| crystal | space group | case | method | remark | result | experimental value |
|---|---|---|---|---|---|---|
| TaBe2Si2 | I4/mmm | - | DFT-r2SCAN | - | heat of formation 0.2 eV per atom | - |
| LiAl(OH)4 | Pm | - | r2SCAN+rVV10 | - | net spin moment 0.0 μB per atom | - |
| Li2TiO3 (lithium metatitanate) | Cc | - | DFT-PBE | - | atomic volume 11 Å³ per atom | Li2TiO3 (C2/c): volume 8.86 Å³/atom (diffraction) |
| CsI (caesium iodide) | P63/mmc | - | DFT-HSE06 | - | atomic volume 60 Å³ per atom | CsI (Pm-3m): volume 47.62 Å³/atom (diffraction) |
| KFe2As2 | I4/mmm | - | DFT-PBE | - | heat of formation -0.3 eV per atom | - |
| VCrReMn | P4/nmm | - | DFT-r2SCAN | - | net spin moment 0.2 μB per atom | - |
| NaRuCl6 | R-3m | - | r2SCAN+rVV10 | - | heat of formation -1.0 eV per atom | - |
| A-type dipraseodymium trioxide | - | - | DFT-r2SCAN | - | atomic volume 16 Å³ per atom | Pr2O3 (P321): volume 15.40 Å³/atom (diffraction) |
| C3O3N3Cl3 (symclosene) | Pbcn | - | r2SCAN+D4 | - | net spin moment 0.0 μB per atom | - |
| Mn3Rh3S8 | R-3m | - | r2SCAN+rVV10 | - | max. atomic moment 3.99 Bohr magnetons; magnitude of the spin polarisation P at the Fermi energy 100 % | - |
| vacancy-ordered double perovskite cesium hexachlorotellurate(IV) | Fm-3m | - | DFT-PBEsol | - | fixed-lattice dE_g/dT near 300 K -1.381 meV/K; ε∞ (PBEsol) 3.4; static dielectric constant (PBEsol) 7.3; average polar phonon energy (PBEsol) 18 meV | - |
| 1T-manganese disulphide | - | - | DFT-r2SCAN | the magnetic order is undecided | max. atomic moment 3.02 Bohr magnetons; saturation magnetization 0.60 T; magnetic energy difference ΔE = E_other − EFM (lowest-energy other order) 0.0 meV per magnetic atom | MnS2 (Pa-3): ordered moment 5 μB (for Mn, 4.2 K) |
| TiSi2O6 | I4/mmm | - | DFT-r2SCAN | - | atomic volume 23 Å³ per atom | - |
| PdSeS | P21 | gap: HSE06, wavelength: 2000, thickness: 500 | an independent-particle absorption spectrum (r2SCAN+rVV10, shifted to HSE06's gap) | - | calculated absorption onset relative to the band gap 0.39 eV; variation of the optical absorption onset with polarisation 0.46 eV; absorption coefficient at 2000 nm 0.00 per μm; theoretical maximum solar cell efficiency for a film 500 nm thick 20.2 %; optical constant n at 2000 nm 3.38; optical birefringence at 2000 nm 0.938 | - |
| Li5Mn3Sb4 | P-43m | - | DFT-r2SCAN | - | heat of formation -0.5 eV per atom | - |
| TlCuHfSe3 | Cmcm | - | DFT-PBE | - | calculated smallest valence-to-conduction band separation at the same k-point 0.47 eV | - |
| Ba4O(IO6)(OH) | Amm2 | - | r2SCAN+rVV10 | - | heat of formation -2.2 eV per atom | - |
| Ag5BiSe4 | P2/c | - | DFT-HSE06 | - | calculated energy band gap 1.2 eV | - |
| Fe2F5 | C2 | transition: Curie | r2SCAN+U fit to orders, Monte Carlo | - | Curie temperature from exchange parameters fitted to energies of magnetic configurations 67 K | - |
| cubic barium difluoride | - | - | the RPA on the volume (on PBE's orbitals) | - | RPA atomic volume 19.83 Å³ per atom | volume 19.86 Å³/atom (diffraction) |
| BeGeF4 | P21/m | - | r2SCAN, of the electrons alone | - | refr. index 1.555; birefringence Δn 0.062 | - |
| SrNi5Sn3 | Cmcm | - | DFT-r2SCAN | - | heat of formation -0.2 eV per atom | - |
| Mo3Se4Cl4 | P3m1 | - | r2SCAN+rVV10 | - | calculated energy band gap 0.9 eV | - |
| Sm4MnNi3Si4 | Pm | - | DFT (LDA) | - | heat of formation -0.7 eV per atom | - |